Simulation summary

compound	symmetry	system	experiment	method	remark	result
SnSiS2Se2	C2	-	-	PBEsol	-	volume 26 Å³ per atom
HfWN2(11-20)	P-6m2, no. 187	film 8.8 angstroms in thickness	-	r2SCAN	doubtful: it includes the strain energy of another functional's geometry	surface energy per unit area 2.6 J m⁻²
PdNiGe2(100)	Pmn21, no. 31	film 5.3 angstroms in thickness	-	PBE	-	WF 4.4 eV
MnFe2(010)	Cmmm, no. 65	film 8.0 angstroms in thickness	-	PBE	-	net magnetic moment μ 2.0 μB/atom
Mo2CSi(100)	Pmn21, no. 31	film 8.9 angstroms in thickness	-	r2SCAN	-	electronic density of states near the Fermi level (within about 0.2 eV) 0.686 states/eV per atom
NbTi3C4	R-3m, no. 166	neutral vacant carbon site (Va_C) (next to 3 Nb and 3 Ti), supercell of 32 atoms	-	LDA	-	electronic density of states near the Fermi level (within about 0.4 eV) 0.258 states/eV per atom
InAlPSb	R3m, no. 160	selenium replacing antimony (Se_Sb), 1 in every 7 substituted	-	PBE	-	substitution energy -0.8 eV
HfSnSe4	C2/m, no. 12	two-dimensional (2D) nanosheet, 1L	-	PBE+D3(BJ)	-	computed E_gap 0.6 eV
Hf2CoCuGe2	R3m, no. 160	-	-	r2SCAN	doubtful	harmonic average of the effective mass of holes over crystal directions 0.547 m_e
Zr2InC MAX phase	-	germanium replacing indium (Ge_In), 1 in every 8 substituted	-	PBEsol	-	electronic density of states near the Fermi level (within about 0.4 eV) 0.320 states/eV per atom
Pb5S3Se2	R-3m	(11-20) surface, 8.5 Å film	-	LDA	doubtful: it includes the strain energy of another functional's geometry	surface energy per unit area 0.4 J m⁻²
RuCu2Al6	P-3m1, no. 164	-	-	r2SCAN	-	computed E_gap 0.0 eV
BiSbS3	R3m, no. 160	two-dimensional (2D) nanosheet, 1L	-	PBE0@PBE	doubtful	E_vac − E_CBM 4.7 eV
delafossite PdCoO2	R-3m	(11-20) surface, 7.0 Å film	-	LDA	-	surface energy per unit area 2.0 J m⁻²
TaMo(010)	Cmmm, no. 65	film 9.3 angstroms in thickness	-	EAM (force field)	-	surface energy per unit area 2.2 J m⁻²
Co4HfZrSi4(010)	C2/m, no. 12	film 3.7 angstroms in thickness	-	MACE-MPA-0 (machine-learned potential)	-	surface energy per unit area 2.3 J m⁻²
ScInN2	P4/mmm, no. 123	aluminum replacing scandium (Al_Sc), 1 in every 8 substituted	-	PBE	-	unit-cell parameter a 3.239 Å; c lattice constant 4.617 Å; mean dopant–neighbour distance over the 6 closest atoms 2.209 Å; relative change in volume per atom -1.381 %
Ba3ZrHf2O9	P4/mmm, no. 123	neutral vacant hafnium site (Va_Hf), supercell of 30 atoms	-	PBEsol	-	net spin magnetisation per cell 3.937 μ_B; largest local magnetic moment (spin contribution) 0.482 μ_B
Sb2SSeTe	R3m, no. 160	two-dimensional (2D) nanosheet, 1L	-	PBE+D3(BJ)	-	cleavage energy 0.5 J m⁻²
In3Ga2As4Sb	Imm2, no. 44	-	-	PBEsol	-	E_f -0.2 eV atom⁻¹
1T-CrTe2	P-3m1	sheet, 4 layers	-	optB88-vdW	-	WF 5.3 eV
WMoN2	Pmm2, no. 25	antimony replacing tungsten (Sb_W), with 12.5% antimony	-	PBEsol	-	electronic density of states near the Fermi level (within about 0.4 eV) 0.472 states/eV per atom
Mg6S3Te2Se(10-10)	P31m, no. 157	film 12.8 angstroms in thickness	-	PBEsol+D3(BJ)	-	computed min. direct gap 2.455 eV
3R-tungsten(IV) sulfide	-	two-dimensional (2D) nanosheet, layer count 3	-	HSE06@PBE	doubtful	E_vac − E_CBM 3.6 eV
RuIrNiSi6	Imm2	(100) surface, 5.8 Å film	-	PBE	-	computed E_gap 0.0 eV
CdZn3S2Se2	P3m1, no. 156	-	-	PET-OMat-S+D3(BJ) (machine-learned potential)	-	C44 21.00 GPa
GaAlAsSb(11-20)	R3m, no. 160	film 6.2 angstroms in thickness	-	LDA	-	WF 5.1 eV
Sn2SiGeO8	Imm2, no. 44	-	-	MACE-MPA-0+D3(BJ) (machine-learned potential)	-	E_f -2.1 eV atom⁻¹
PbSnSTe	R3m, no. 160	-	-	PBEsol	-	unit-cell parameter a 4.306 Å; c lattice constant 21.21 Å
Heusler TiFe2Sn	Fm-3m	(110) surface, 6.3 Å film	-	LDA	doubtful	WF 4.7 eV
In3GaP4	Amm2, no. 38	with +2.25% equibiaxial strain applied parallel to (001)	In0.75Ga0.25P (P63mc): band gap = 1.6 eV (nanostructure, 10 K, photoluminescence assigned to band-to-band emission)	PBEsol	-	computed width of the largest electronic gap close to EF 0.381 eV; computed energy of the lowest unoccupied state relative to the highest occupied state 0.381 eV
Ge7Si3	Cm, no. 8	boron replacing silicon (B_Si) (site 3 of 3), 1 in every 9 substituted	-	vdW-DF2	doubtful: it includes the strain energy of another functional's geometry	substitution energy 0.9 eV